When CuBa2 (P-3m1) is calculated with HISS+SOC, the theoretical band gap is 0.00 eV.

Experiment gives ZnCu2SiS4 (Pmn21) a band gap of 2.94 eV (orthorhombic, wurtzite-derived). We ran evGW0@r²SCAN on ZnCu2SiS4 (Pmn2_1) and found that its theoretical band gap is 2.46 eV.

We ran GGA-PBEsol on Pb2SiGe3 (Cm) and found that its theoretical band gap is 0.00 eV.

When MoW4C4 (I4/m) (lattice fixed to that of Ta4MoC4) is calculated with DFT-LDA, the theoretical band gap is 0.00 eV.

In the lab, AlAgS2 (I-42d) shows a band gap of 3.13 eV (single crystal, room-temperature gap). When AlAgS2 (P6_3/mmc) is calculated with r²SCAN, the theoretical band gap is 2.12 eV.

When GaAl3Cu4Ge4 (I4mm) is calculated with PBEsol+SOC, the theoretical band gap is 0.00 eV.

We ran GW (G0W0 from r²SCAN) on Cu2CaSiS4 (I-42m) (-0.8% [100] uniaxial strain) and found that its theoretical band gap is 2.71 eV.

When Al4NP2As (P-4m2) is calculated with SCAN0, the theoretical band gap is 2.57 eV.

We ran HSE12 on Zn2CdMg (I4/mmm) (lattice fixed to that of MgAuZn2) and found that its theoretical band gap is 0.00 eV.

We ran optB88-vdW on Li3Cl2At (Imm2) and found that its theoretical band gap is 3.30 eV.

When Sc6TaSbO2 (Fm-3m) (on the lattice of Sc6TaNbO2) is calculated with WC, the theoretical band gap is 0.00 eV.

When CdSr2O3 (Imm2) (+2.4% (001) biaxial strain, out-of-plane dimension fixed) is calculated with DSH, the theoretical band gap is 3.71 eV.